{"formula": "columbite MnNb2O6", "xc": "BLYP", "lattice constant a [Å]": 14.561, "lattice constant b [Å]": 5.904, "lattice constant c [Å]": 5.155, "experimental value": "a = 14.424, b = 5.761, c = 5.084 Å (diffraction, on the paper's own axes)"}
{"formula": "orthorhombic barium chromium oxide (BaCrO4)", "sg": "Pnma", "xc": "r²SCANh", "calculated band gap [eV]": 4.17, "experimental value": "band gap = 2.63 eV"}
{"formula": "monoclinic K6Yb3P5S20", "sg": "C2/c", "xc": "RPBE", "lattice constant a [Å]": 28.394, "lattice constant b [Å]": 13.208, "lattice constant c [Å]": 26.388, "cell angle β [degrees]": 118.21}
{"formula": "monoclinic TlAsSe2", "sg": "P21/c", "xc": "B3LYP", "remark": "it relaxed far from the starting structure", "calculated least direct gap [eV]": 2.39}
{"formula": "CaC2-type LuC2", "sg": "I4/mmm", "xc": "vdW-DF3-opt2", "volume [Å³/atom]": 12.6}
{"formula": "skutterudite IrSb3", "xc": "PBEsol", "lattice constant a [Å]": 9.277, "experimental value": "a = 9.253 Å"}
{"formula": "cubic ZrC", "xc": "r²SCAN+rVV10", "lattice constant a [Å]": 4.703, "experimental value": "a = 4.683 Å (NaCl type, 296 K)"}
{"formula": "cubic CeO2", "xc": "r²SCAN+D4", "highest phonon at Γ with LO-TO splitting [cm⁻¹]": 546, "LO phonon at Γ [cm⁻¹]": 546, "experimental value": "zone-centre LO phonon = 585 cm⁻¹ (fluorite)"}
{"formula": "1T-TiTe2", "sg": "P-3m1", "xc": "r²SCAN+D4", "formation energy [eV/atom]": -0.83, "experimental value": "formation enthalpy = -50.9 kcal/mol"}
{"formula": "columbite CaNb2O6", "xc": "PET-OMat (a learned potential that was trained on PBE), at its own relaxed structure and not DFT's", "formation energy [eV/atom]": -2.77, "experimental value": "formation enthalpy = -2664 kJ/mol (powder, 298.15 K)"}
{"formula": "scheelite-type PbMoO4", "xc": "B3LYP", "calculated least direct gap [eV]": 4.58}
{"formula": "hcp Tc", "sg": "P63/mmc", "xc": "B3LYP", "Debye temperature [K]": 447, "experimental value": "Debye temperature = 411 K (A3)"}
{"formula": "Bi2ZnB2O7", "sg": "Pba2", "case": "on the r2SCAN structure", "xc": "r²SCAN with independent particles and HSE06's gap, at long wavelengths", "refractive index": 2.04, "birefringence": 0.0394}
{"formula": "zinc-blende CdS", "sg": "F-43m", "xc": "B3LYP", "calculated band gap [eV]": 2.20, "experimental value": "band gap = 2.4 eV (zincblende, 300 K, direct)"}
{"formula": "B2 TlCl", "xc": "vdW-DF3-opt2", "TO phonon at Γ [cm⁻¹]": 58.7, "experimental value": "zone-centre TO phonon = 63.7 cm⁻¹ (CsCl type)"}
{"formula": "3R-CuAlO2", "xc": "PBE", "remark": "of the electrons alone, at long wavelengths", "refractive index": 2.36, "birefringence": 0.322}
{"formula": "Ba3InS4Cl", "sg": "I4/mcm", "xc": "vdW-DF-cx", "lattice constant a [Å]": 8.266, "lattice constant c [Å]": 14.356, "experimental value": "a = 8.361, c = 14.381 Å (296 K, diffraction)"}
{"formula": "BeAlSiO4(OH)", "sg": "P21/c", "xc": "r²SCAN+D4", "lattice constant a [Å]": 4.620, "lattice constant b [Å]": 14.279, "lattice constant c [Å]": 4.766, "cell angle β [degrees]": 100.22, "experimental value": "c = 4.633 Å (euclase, monoclinic, single crystal, 300 K, P21/a setting, single-crystal XRD, on the paper's own axes)"}
{"formula": "orthorhombic intermetallic La3Ni", "sg": "Pnma", "xc": "revTPSS", "formation energy [eV/atom]": -0.12, "experimental value": "formation enthalpy = -52.1 kJ/mol, or -0.135 eV/atom"}
{"formula": "X2-Y2SiO5", "sg": "C2/c", "xc": "PBE0", "remark": "of the electrons alone, at long wavelengths", "refractive index": 1.77, "birefringence": 0.0215, "experimental value": "refractive index = 1.8 (at 420 nm, at emission peak wavelength)"}
{"formula": "monoclinic CaTiSiO5", "sg": "C2/c", "xc": "LAK", "volume [Å³/atom]": 11.7, "experimental value": "volume = 11.45 Å³/atom (diffraction)"}
{"formula": "body-centered tetragonal NbO2", "sg": "I41/a", "xc": "revPBE", "volume [Å³/atom]": 12.2, "experimental value": "volume = 11.72 Å³/atom (diffraction)"}
{"formula": "rhodochrosite (MnCO3)", "sg": "R-3c", "xc": "PBE+D3", "remark": "D3 may have made this false", "lattice constant a [Å]": 4.778, "lattice constant c [Å]": 15.530, "experimental value": "a = 4.777, c = 15.664 Å (calcite type (rhodochrosite), 299 K, X-ray diffraction)"}
{"formula": "B2 RuGa", "xc": "HSE06", "formation energy [eV/atom]": -0.44, "experimental value": "formation enthalpy = -70.8 kJ/mol (give or take 0.024, by direct synthesis calorimetry)"}
{"formula": "monoclinic samarium oxide (Sm2O3)", "sg": "C2/m", "case": "on the r2SCAN structure", "xc": "G0W0@r²SCAN", "remark": "4f levels left out", "calculated least direct gap [eV]": 6.02, "experimental value": "Sm2O3 (B-form, C2/m): optical gap = 5.04 eV (film, 298 K, UV absorption edge)"}
{"formula": "alpha-Ti", "xc": "HSE06+D3", "Debye temperature [K]": 522, "experimental value": "Debye temperature = 415 K (α, A3)"}
{"formula": "helvite (Be3Mn4Si3O12S)", "xc": "SCAN", "volume [Å³/atom]": 12.2, "experimental value": "volume = 12.14 Å³/atom (diffraction)"}
{"formula": "MoPt2-type VPt2", "sg": "Immm", "xc": "BEEF-vdW", "net magnetic moment [μB/atom]": 0.00}
{"formula": "tetragonal uranium ruthenium silicide (URu2Si2)", "sg": "I4/mmm", "xc": "r²SCAN+rVV10", "remark": "the same as without the splitting, since it is a metal in r²SCAN+rVV10", "highest phonon at Γ with LO-TO splitting [cm⁻¹]": 428}
{"formula": "Sr2CuO2Br2", "sg": "I4/mmm", "xc": "PBE", "volume [Å³/atom]": 22.4, "experimental value": "volume = 19.50 Å³/atom (diffraction)"}
{"formula": "double perovskite Ba2ZnWO6", "case": "on the r2SCAN structure", "xc": "G0W0@r²SCAN", "calculated band gap [eV]": 4.87}
{"formula": "tetragonal BaCuSeF", "sg": "P4/nmm", "case": "on the r2SCAN structure", "xc": "an optimally tuned hybrid with spin-orbit coupling", "calculated least direct gap [eV]": 2.91, "experimental value": "band gap = 3.0 eV (optical measurement)"}